Calculated properties

Calculations on Co3Ag2Cu (space group P3m1) (+1.6% biaxial strain in the (0001) plane) with MACE-MPA-0 (machine-learned potential) yield a mean atomic volume of 14 Å^3/atom.

With PET-OMat-S (machine-learned potential), we obtain for AuCo2BiO4 (space group C2/m) (ε_biax = -3% in the (001) plane) a mean atomic volume of 12 Å^3/atom.

Calculations on LiAuTa2O6 (space group R3) with SevenNet-l3i5 (machine-learned potential) yield a mean atomic volume of 12 Å^3/atom.

Calculations on In5AlN4P2 (space group Cm) (+1.2% uniaxial strain along [100]) with MACE-MPA-0+D3(BJ) (machine-learned potential) yield a mean atomic volume of 17 Å^3/atom.

With MACE-MPA-0 (machine-learned potential), we obtain for ordered FeSn0.5Si0.5 (space group P-6m2) a mean atomic volume of 15 Å^3/atom.

Calculations on Pt2Ge (space group P63/mmc) with PBEsol yield a mean atomic volume of 15 Å^3/atom.

Calculations on ScBN2 (space group P-62m) with rev-vdW-DF2 yield a mean atomic volume of 11 Å^3/atom.

Calculations on Sn5Ge7 (space group Cm) with BLYP yield a mean atomic volume of 32 Å^3/atom.

Calculations on YAlGa2N4 (space group I-4) (-1.6% strain applied along the [001] axis) with r²SCAN yield a mean atomic volume of 13 Å^3/atom.

With rigid-ion Morse (force field), we obtain for BaCaTi2O6 (space group Amm2) (-0.5% biaxial strain in the (001) plane) (remark: doubtful) a mean atomic volume of 12 Å^3/atom.

With PET-OMat-S (machine-learned potential), we obtain for AuCuAs (space group P4/nmm) a mean atomic volume of 17 Å^3/atom.

Calculations on tetragonal BaTiO3 (space group P4mm) with r²SCAN yield a mean atomic volume of 13 Å^3/atom. Experiment gives BaTiO3 (P4mm) a volume of 12.86 Å³/atom (diffraction).

Calculations on Pb2SbBr (space group P4/mmm) with PBE yield a mean atomic volume of 34 Å^3/atom.

With PET-OMAD-S (machine-learned potential), we obtain for LaPd2Ge2 (space group I4/mmm) a mean atomic volume of 19 Å^3/atom.

With PBE, we obtain for AgBiTa4O12 (space group P-1) a mean atomic volume of 17 Å^3/atom.

Calculations on InGa3Sb3As (space group Cm) with PBEsol yield a mean atomic volume of 28 Å^3/atom.